[r²SCAN+rVV10] 1T-NbTe2 (space group P-3m1): mean atomic volume = 27.2 Å^3/atom; vs experimental value: NbTe2 (C2/m): volume = 26.20 Å³/atom (diffraction)
[PBEsol] IrCo₆Ni₅ intermetallic (space group Cmmm, orthorhombic), [001] axis strained uniaxially by +4.5% (remark: doubtful: it relaxed to a cell whose proportions differ from the given one's by over 8%): mean atomic volume = 11.0 Å^3/atom
[PBEsol] barium copper hafnium sulfide Ba₂Cu₂HfS₅ (space group C2/m, monoclinic): mean atomic volume = 21.2 Å^3/atom
[PBEsol] tantalum nickel silicide TaNiSi (space group Pnma, orthorhombic): mean atomic volume = 13.2 Å^3/atom